Calculated properties

GGA-PBE gives Zr3Ti3In2C2 (P-4m2) a volume of 17 Å³/atom.
PBE+D3(BJ) predicts that InGaZnO4 (R3m) has a volume of 12 Å³/atom.
GGA-PBE gives half-Heusler BiCoZr (+3% (110) biaxial strain) a volume of 21 Å³/atom.
PET-OMat-S (machine-learned potential) gives tetragonal PbPd2Y2 (P4/mbm) (uniaxial [001] strain of +0.5%) a volume of 23 Å³/atom. Experiment gives unstrained PbPd2Y2 (P4/mbm) a volume of 21.95 Å³/atom (diffraction).
DFT-LDA gives monoclinic ordered Ge0.25Si0.75O2 (C2) a volume of 13 Å³/atom.
PET-OMat-S (machine-learned potential) gives trigonal ordered Sc0.5Al0.5N (P3m1) (under 3 GPa) a volume of 12 Å³/atom.
PBE+D3(BJ) predicts that Sn5CuO6 (P4mm) (at 4 GPa) has a volume of 15 Å³/atom.
MEAM (force field) predicts that Fe5Mn3 (Im-3m) has a volume of 12 Å³/atom.
GGA-PBEsol gives tetragonal TiSrO3 (P4mm) (under 20 GPa) a volume of 11 Å³/atom. As measured, TiSrO3 (Pm-3m) at ambient pressure has a volume of 11.91 Å³/atom (diffraction).
GGA-PBEsol predicts that hexagonal CuNi4La (P-6m2) has a volume of 14 Å³/atom.
CHGNet 0.3.0 (machine-learned potential) predicts that wurtzite GaAs (P63mc) has a volume of 24 Å³/atom. Measurements on GaAs (F-43m) find a volume of 22.59 Å³/atom (diffraction).
DFT-LDA gives In3GaTe4 (I422) (+1.5% biaxial strain in the (001) plane) a volume of 29 Å³/atom.
GGA-PBE gives hexagonal Al3Hf3C5 (P63/mmc) (+1% (10-10) biaxial strain) a volume of 12 Å³/atom.
DFT-LDA gives Pb4S2SeTe (Pm) a volume of 28 Å³/atom.
CHGNet 0.3.0 (machine-learned potential) predicts that rutile PdO2 (under 8 GPa) has a volume of 11 Å³/atom.
PET-MAD-S 1.6 (machine-learned potential) gives orthorhombic Mo2TaNbSi4 (Pmmm) a volume of 15 Å³/atom.
GGA-PBE predicts that NiAs-type CrTe (P63/mmc) (remark: not the ground state) has a volume of 22 Å³/atom. When it is measured, the volume is 21.31 Å³/atom (diffraction).
rev-vdW-DF2 gives hexagonal TaFeSe4 (P-6m2) a volume of 20 Å³/atom.
GGA-PBEsol gives trigonal TaSi3C4 (P3m1) a volume of 11 Å³/atom.
MACE-MPA-0 (machine-learned potential) predicts that tetragonal VTiHfN3 (I4mm) has a volume of 10 Å³/atom.
DFT-LDA gives rhombohedral Ga2InAlS6 (R3) (uniaxial [11-20] strain of +1.5%) a volume of 18 Å³/atom.
SevenNet-0 (machine-learned potential) predicts that Cd3Zn5S5Se3 (Cm) (+0.8% uniaxial strain along [010]) has a volume of 24 Å³/atom.
PET-OMat-S (machine-learned potential) gives TiNb (R-3m) (at 2.5 GPa) a volume of 18 Å³/atom.
PET-MAD-S 1.6+D3(BJ) (machine-learned potential) gives orthorhombic SiPI (Ima2) (remark: doubtful: it relaxed to a cell whose proportions differ from the given one's by over 8%) a volume of 30 Å³/atom.
GGA-PBE predicts that orthorhombic MoTi2ZrSi8 (C222) (uniaxial [001] strain of -3.6%) has a volume of 14 Å³/atom.
PET-MAD-S 1.6 (machine-learned potential) gives Ta2W2C3N (Fmm2) a volume of 11 Å³/atom.
PET-MAD-S 1.6 (machine-learned potential) gives Ga2Al3N2As3 (R3m) a volume of 18 Å³/atom.
GGA-PBE predicts that SrZn2Ga2 (P4/nmm) has a volume of 21 Å³/atom.
PBE+D3(BJ) predicts that InGaPSb (P3m1) has a volume of 27 Å³/atom.
SevenNet-l3i5 (machine-learned potential) predicts that monoclinic Pb2TeSeO6 (Pm) has a volume of 18 Å³/atom.
GGA-PBE gives MoAg (P-6m2) a volume of 17 Å³/atom.
r²SCAN gives monoclinic NbPO5 (C2/c) a volume of 13 Å³/atom. Measurements on NbPO5 (P4/n) find a volume of 11.97 Å³/atom (298 K, diffraction).